Crystal; Space group; Case; Functional; Remark; Volume [Å³/atom]; lab value
Sc4CSb2; I4/mmm; -; PBEsol; -; 20.3; -
SnMg4Se2Te3; R3m, #160; -; PBEsol; -; 24.6; -
Hf4Pd3Au; Pm; -; PBEsol; -; 18.4; -
Mo5Ni; Cmmm, #65; -; HISS; -; 14.7; -
Sn3SeTe2; I4/mmm, #139; under uniaxial strain of +1.5% in the [001] direction; PET-MAD-S 1.6 (machine-learned potential); -; 31.3; -
PbCsBr3; P4/mbm, #127; -; PBEsol; -; 39.3; PbCsBr3 (Pnma): volume = 39.66 Å³/atom (293 K, diffraction)
CuCN; P6mm, #183; -; rev-vdW-DF2; doubtful: two programs disagree under rev-vdW-DF2; 15.7; -
InHg2AgSe2S2; Cm, #8; -; r²SCAN; -; 27.0; -
CrB-type VB; -; -; PBEsol; -; 8.9; volume = 9.16 Å³/atom (295 K, diffraction)
Zr2HfSiC4; P3m1, #156; -; PET-OMAD-S (machine-learned potential); -; 14.5; -
MoTa4Zr; Amm2, #38; (010) biaxial strain, ε = +1.5%; r²SCAN; -; 18.5; -
IrSn2; Fm-3m; -0.75% biaxial strain in the (110) plane; LDA; -; 21.0; unstrained IrSn2 (Fm-3m): volume = 21.22 Å³/atom (diffraction)
VTaP2O10; P4mm, #99; -; HSE06; -; 11.8; -
AgSb2S4; R-3m, #166; -; r²SCAN+D3(BJ); -; 21.9; -
CrAu2; Pnma; at 6 GPa; HSE06; -; 16.4; -
GaB2As2Sb; Imm2, #44; (100) biaxial strain, ε = -0.5%; r²SCAN; -; 17.8; -
ZrNiSi; P63mc; -; PET-OMat-S (machine-learned potential); -; 15.3; -
AlZnNb4C2; P-6m2, #187; -; PBEsol; -; 14.3; -
MnCaBaO4; I4mm, #107; under uniaxial strain of +1.5% in the [001] direction; HSE06; -; 13.3; -
PdCo4Ni; P3m1, #156; -; PET-OMat-S (machine-learned potential); -; 11.7; -
SrPb2Te3; P-3m1; -; LDA; -; 33.9; -
IrGe4; P3_121, #152; (0001) biaxial strain, ε = -3%; PBEsol; -; 16.6; -
ordered Ge0.5Sn0.5O2; C2, #5; at 2.5 gigapascals; r²SCAN; -; 14.5; -
Al2CuIr2MnZr2; Fmm2, #42; (100) biaxial strain, ε = +0.75%; MACE-MPA-0 (machine-learned potential); -; 15.7; -